MgCd4Te5 (space group R3m) by DFT (PBEsol) → orientationally averaged effective hole mass (harmonic average) 0.194 mₑ
Sn₂Pb₃SSe₄ (space group I4/mmm), neutral lead antisite on the tin site (Pb_Sn), 30-atom supercell, elemental reference states by vdW-DF-cx (remark: doubtful: it includes the strain energy of another functional's geometry) → formation energy E_f -0.15 eV
Zr2NbAu (space group P4/mmm) by DFT (PBEsol) → formation energy -0.31 eV per atom
Sc₂TeSe (space group R3̄m), neutral tellurium interstitial (Teᵢ), 28 atoms/cell by DFT-LDA → mean density of states in a window of roughly ±0.4 eV centred on EF 0.612 states/eV per atom
Nb5Si3 (space group Fmmm) by r2SCAN meta-GGA → cell parameter a 9.313 Å, unit-cell parameter b 9.314 Å, lattice parameter c 11.88 Å
Nb3MoRu2, (010) film, about 13 Å thick ({110} on the underlying cubic axes) by HISS → work function 4.58 eV
HfTi9Ge6 (space group P312), C substituting for Ge, 1 in 12 by r²SCAN+SOC (remark: doubtful: it includes the strain energy of another functional's geometry) → substitution energy E_sub 1.96 eV
In₃AlScYTe₆ (space group C2) by optB86b-vdW (remark: doubtful: it includes the strain energy of another functional's geometry) → YSc₂In₃Te₆–YAl₂In₃Te₆ mixing energy (C2/m endmembers as reference) 7.129 meV per atom
(0001)-oriented InRuMg₂ surface (space group P6₃/mmc), 4.2 Å thin film by DFT (PBEsol) (remark: doubtful) → mean density of states in a window of roughly ±0.2 eV centred on EF 0.763 states/eV per atom
Mg₄SrGe₃ (space group P4/mmm) by TPSS → mean density of states in a window of roughly ±0.4 eV centred on EF 0.192 states/eV per atom
ScHfGe₂Sb₂ (space group Imma) by r2SCAN meta-GGA → mean nearest-neighbour (NN) distance of scandium for a coordination number of 9 2.945 Å
PdRb₂Se₂ (space group Immm), neutral selenium interstitial (Seᵢ), 35-atom supercell, elemental reference states by SevenNet-l3i5+D3(BJ) (machine-learned potential) → formation energy E_f 0.52 eV
CuCo₂NbTi (space group Pmc2₁) by HSEsol → volume per atom 13.0 Å³/atom
Al₂PtCo₂IrTi₂ (space group P4̄m2) by r2SCAN meta-GGA → total magnetic moment per atom 0.38 Bohr magnetons per atom
TiRh3, (111) film, about 13 Å thick, with Ir for the outermost Rh by DFT (PBEsol) → mean density of states in a window of roughly ±0.2 eV centred on EF 1.022 states/eV per atom
Cu₂SiTe₃ (space group Cc), substitutional iodine on the tellurium site (I_Te) (site 3 of 3), 1 out of 18 by PET-OMat-S (machine-learned potential) → substitution energy E_sub 0.60 eV
MoWS₃Se (space group P2/m), two-dimensional structure, 2 ML by HSE12s → electron affinity (EA) 4.25 eV
(001)-oriented Pd₃Mn₂ surface (space group I4/mmm), 15.5 Å thin film by TM (remark: not the ground state; doubtful: it includes the strain energy of another functional's geometry) → surface energy σ 1.79 J m⁻²
Ag4SiGeTe6 (space group Cm) by SCAN (remark: doubtful: it includes the strain energy of another functional's geometry) → formation energy -0.05 eV per atom
BiSc₂SbO₈ (space group Cmmm) by DFT-LDA → conduction-band effective mass 0.28 mₑ
Hf₃S₄SeTe (space group Cm), two-dimensional structure, 2 ML by DFT-LDA (remark: doubtful) → VBM depth below vacuum 5.35 eV
(010)-oriented SnPbS₂ surface (space group Pmmn), 8.8 Å thin film by WC → electron affinity (EA) 3.65 eV
PbSe₂ (space group I4/mcm) by r2SCAN meta-GGA → cell parameter a 6.474 Å, lattice parameter c 7.810 Å [measured: a = 6.427, c = 7.703 Å (powder X-ray diffraction)]
Co₄FeZr (space group F4̄3m) by HISS → largest atomic spin magnetic moment 3.351 μB